Simulation summary

HSE12s gives half-Heusler ErNiSb (-1% biaxial strain in the (110) plane) an electronic DOS in a window of about ±0.2 eV centered on the Fermi energy of 0.027 states/eV per atom, an electron spin polarization in an energy window around E<sub>F</sub> of 16.66 % and a largest atomic spin magnetic moment of 3.035 μ_B. HSE06 gives YbCo<sub>2</sub>Ga<sub>2</sub> in I4/mmm, #139 an electronic DOS in a window of about ±0.2 eV centered on the Fermi energy of 0.484 states/eV per atom. PBEsol+SOC gives MgNi<sub>5</sub>Sn in P4/mmm, #123 an electronic DOS in a window of about ±0.2 eV centered on the Fermi energy of 1.242 states/eV per atom. GAM predicts that Ca2IrGaO6 in C2/m (-0.75% biaxial strain in the (010) plane) has an electronic DOS in a window of about ±0.2 eV centered on the Fermi energy of 0.406 states/eV per atom, an electron spin polarization in an energy window around E<sub>F</sub> of -89.33 % and a largest atomic spin magnetic moment of 1.044 μ_B. WC predicts that Ti<sub>2</sub>PtNiCu<sub>2</sub>Al<sub>2</sub> in P-4m2, #115 has an electronic DOS in a window of about ±0.2 eV centered on the Fermi energy of 0.475 states/eV per atom. PBEsol gives Y<sub>4</sub>Co<sub>4</sub>InGa in C2, #5 (no spin) an electronic DOS in a window of about ±0.2 eV centered on the Fermi energy of 0.894 states/eV per atom and an E − E(FM start) of 3.82 meV per Co atom. PBEsol gives Zr<sub>2</sub>CoRuSi<sub>2</sub> in C2/m, #12 an electronic DOS in a window of about ±0.2 eV centered on the Fermi energy of 0.574 states/eV per atom, a Voigt–Reuss–Hill shear modulus of 104.7 GPa, an E<sub>Hill</sub> of 266.0 GPa, a VRH Poisson's ratio of 0.271, a polycrystalline longitudinal sound velocity of 6.755 km s⁻¹ and a S-wave velocity of the polycrystalline material of 3.788 km s⁻¹. MS-PBEl gives CdGaBiTe in R3m, #160 an electronic DOS in a window of about ±0.2 eV centered on the Fermi energy of 0.045 states/eV per atom. LDA gives Ta<sub>4</sub>P<sub>5</sub> in I4/m, #87 an electronic DOS in a window of about ±0.2 eV centered on the Fermi energy of 0.485 states/eV per atom. rMS-RPBEl gives PbGeSi in P-3m1 an electronic DOS in a window of about ±0.2 eV centered on the Fermi energy of 0.433 states/eV per atom. r2SCAN+SOC predicts that FeIr4In3 in P4/mmm (on the lattice of FeIr4Al3) has an electronic DOS in a window of about ±0.2 eV centered on the Fermi energy of 0.437 states/eV per atom, a largest atomic spin magnetic moment of 3.242 μ_B and a maximum magnitude of the site-projected orbital moment of 0.035 μ_B. HSE06 predicts that Mg2Y3Tl in P-3m1 has an electronic DOS in a window of about ±0.2 eV centered on the Fermi energy of 0.544 states/eV per atom. PBEsol gives Ti<sub>7</sub>Pb in I4/mmm, #139 an electronic DOS in a window of about ±0.2 eV centered on the Fermi energy of 1.360 states/eV per atom. PBEsol predicts that Sr<sub>2</sub>Zn<sub>2</sub>InGa<sub>5</sub> in C2, #5 has an electronic DOS in a window of about ±0.2 eV centered on the Fermi energy of 0.347 states/eV per atom. WC predicts that Ca<sub>2</sub>Ni<sub>3</sub>As in R-3m, #166 has an electronic DOS in a window of about ±0.2 eV centered on the Fermi energy of 0.576 states/eV per atom. GW (G₀W₀@PBEsol) predicts that CsCl-type PdAl has an electronic DOS in a window of about ±0.2 eV centered on the Fermi energy of 0.311 states/eV per atom and an average Fermi velocity of 10.54 10⁵ m/s. r2SCAN predicts that L12 PdCu3 in Pm-3m (+1.5% uniaxial strain along [110]) (remark: doubtful: the k-mesh, or the interpolation on it, may be too coarse) has an electronic DOS in a window of about ±0.2 eV centered on the Fermi energy of 0.357 states/eV per atom and an average Fermi velocity of 7.326 10⁵ m/s. HSEsol gives MnOs<sub>4</sub>Co<sub>2</sub>Pd in I4/mmm, #139 (remark: doubtful: it relaxed to a cell whose proportions differ from the given one's by over 8%) an electronic DOS in a window of about ±0.2 eV centered on the Fermi energy of 0.549 states/eV per atom, an electron spin polarization in an energy window around E<sub>F</sub> of 17.28 % and a largest atomic spin magnetic moment of 3.744 μ_B. LDA gives Hf<sub>3</sub>FeIr<sub>2</sub> in P4/mmm, #123 (remark: doubtful) an electronic DOS in a window of about ±0.2 eV centered on the Fermi energy of 0.855 states/eV per atom. vdW-DF3-opt2 gives Nb<sub>3</sub>Ga<sub>2</sub> in P4/mbm, #127 (on the lattice of Hf3Ga2) an electronic DOS in a window of about ±0.2 eV centered on the Fermi energy of 0.494 states/eV per atom. OFR2 gives Pd5Cu3 in P4/mmm (+1.5% shear strain between [100] and [001]) an electronic DOS in a window of about ±0.2 eV centered on the Fermi energy of 1.103 states/eV per atom. LDA predicts that VRuFe2 in P4/mmm has an electronic DOS in a window of about ±0.2 eV centered on the Fermi energy of 1.219 states/eV per atom, an average Fermi velocity of 3.559 10⁵ m/s, an electron spin polarization in an energy window around E<sub>F</sub> of -22.38 % and a largest atomic spin magnetic moment of 0.835 μ_B. WC predicts that FePd in Pm-3m, #221 (remark: not the ground state) has an electronic DOS in a window of about ±0.2 eV centered on the Fermi energy of 1.442 states/eV per atom, an average Fermi velocity of 2.848 10⁵ m/s, an electron spin polarization in an energy window around E<sub>F</sub> of -83.09 % and a largest atomic spin magnetic moment of 3.035 μ_B. In the lab, FePd (P4/mmm) shows an ordered moment of 3.01 μB (for Fe, extrapolated from room temperature to 0 K, by neutron diffraction). vdW-DF-C09 predicts that Y<sub>3</sub>CoTe in P2<sub>1</sub>/m, #11 (+4.5% shear strain between [010] and [100]) has an electronic DOS in a window of about ±0.2 eV centered on the Fermi energy of 0.758 states/eV per atom.